| formula | space group | theory | thermal expansion at 300 K (a) [ppm/K] | thermal expansion at 300 K (b) [ppm/K] | thermal expansion at 300 K (c) [ppm/K] | experiment |
|---|---|---|---|---|---|---|
| scheelite-type BaWO4 | I4_1/a | r²SCAN | 6.0 | 6.0 | 23.0 | linear thermal expansion coefficient = 4.8 10⁻⁶/K (single crystal, in the basal plane, 298.15 to 573.15 K), linear thermal expansion coefficient = 23 10⁻⁶/K (tetragonal, along c) |
| CdSe | R3m | r2SCAN+rVV10 | 2.9 | 2.9 | 2.2 | CdSe (wurtzite, P63mc): linear thermal expansion coefficient = 4.4 10⁻⁶/K (in the basal plane, 300 K), linear thermal expansion coefficient = 2.45 10⁻⁶/K (along c, 300 K) |
| eta-AuSn4 | Ccce | r²SCAN | 27.0 | 11.4 | 21.0 | linear thermal expansion coefficient = 19.7 10⁻⁶/K (298 K, Bond X-ray diffractometry), linear thermal expansion coefficient = 22.92 10⁻⁶/K (along c, 298 K, Bond X-ray diffractometry) |
| Mg3V2O8 | Cmce | r²SCAN | 13.0 | 5.3 | 6.5 | - |
| SrPd2P2 | I4/mmm | r²SCAN | 22.0 | 22.0 | 12.8 | - |
| ZrCoSi | Pnma | r²SCAN | 7.3 | 9.5 | 6.3 | - |
| Cr2N | P-31m | r²SCAN | 10.2 | 10.2 | 7.0 | linear thermal expansion coefficient = 9.41 10⁻⁶/K (293 to 1373 K), linear thermal expansion coefficient = 9.36 10⁻⁶/K (hexagonal) |
| LaCrO3 | R-3c | r2SCAN+U | 3.3 | 3.3 | 16.4 | linear thermal expansion coefficient = 9.2 10⁻⁶/K (rhombohedral), linear thermal expansion coefficient = 9.5 10⁻⁶/K (rhombohedral, ceramic, above the 240-290 C phase transition) |
| Sr3MgGeN4 | Pnna | r²SCAN | 6.6 | 8.2 | 16.2 | - |
| calcite-type ScBO3 | R-3c | r²SCAN | 1.6 | 1.6 | 12.2 | linear thermal expansion coefficient = 1.24 10⁻⁶/K (calcite type, in the basal plane, 298 K), linear thermal expansion coefficient = 9.72 10⁻⁶/K (calcite type, along c, 298 K) |
| L10 NiCu | - | r²SCAN | 11.7 | 11.7 | 15.7 | - |
| Sc2Se3 | Fddd | r²SCAN | 11.8 | 13.0 | 11.4 | - |
| Ta5B6 | Cmmm | r²SCAN | 3.9 | 5.7 | 5.8 | - |
| double perovskite Ca3TeO6 | - | r²SCAN | 12.9 | 3.8 | 12.5 | - |
| Ta5Ge3 | I4/mcm | r²SCAN | 5.3 | 5.3 | 12.2 | - |
| AlB2-type CrB2 | - | r²SCAN | 4.7 | 4.7 | 10.7 | linear thermal expansion coefficient = 14 10⁻⁶/K (in the basal plane, 295 K, push-rod dilatometry), linear thermal expansion coefficient = 8.81 10⁻⁶/K (along c, 300 to 1073 K, push-rod dilatometry) |